DFT-PBE run on AgCoNiAl3 (space group P3m1, #156) finished: volume = 13 Å³/atom
PET-OMAD-S (machine-learned potential) run on NaCl-type barium monosulfide finished: volume = 32 Å³/atom; vs measured: volume 32.58 Å³/atom (diffraction)
DFT (LDA) run on PbMgF4 (space group Pmn2_1, #31) finished: volume = 12 Å³/atom
PBE+U run on Au2FeVF7 (space group Imma, #74) finished: volume = 15 Å³/atom